DFT results

SnGe3Te4 [Cm] ((001) in-plane biaxial strain of -1.2%) was studied in MACE-MPA-0 (machine-learned potential), where its average volume per atom equals 29.5 Å^3/atom.
the titanium chromium oxide TiCrO3 [R3c] was studied in DFT-LDA, where its average volume per atom equals 9.4 Å^3/atom.
Within CHGNet 0.3.0 (machine-learned potential), the lanthanum chromium germanide LaCrGe3 [P63/mmc] ((0001) in-plane biaxial strain of -1%) is found to have an average volume per atom of 19.1 Å^3/atom. When unstrained LaCrGe3 (P63/mmc) is measured, the volume is 19.20 Å³/atom (295 K, diffraction).
HfZrO4 (HZO) [P4/mmm] was studied in GGA-PBEsol, where its average volume per atom equals 10.7 Å^3/atom.
Within GGA-PBE, the lead strontium niobium oxide PbSrNb2O6 [P4/mmm] ((001) in-plane biaxial strain of +2.4%) is found to have an average volume per atom of 13.9 Å^3/atom.
Within AM05, LaTiO2Se [P4/mmm] is found to have an average volume per atom of 16.0 Å^3/atom.
the cadmium zinc sulfide CdZn4S5 [P3m1] ((0001) in-plane biaxial strain of +1%) was studied in Stillinger-Weber (force field), where its average volume per atom equals 20.9 Å^3/atom.
Within GGA-PBEsol, the tungsten molybdenum nitride W5MoN6 [Imm2] ((001) in-plane biaxial strain of +4.5%) is found to have an average volume per atom of 10.7 Å^3/atom.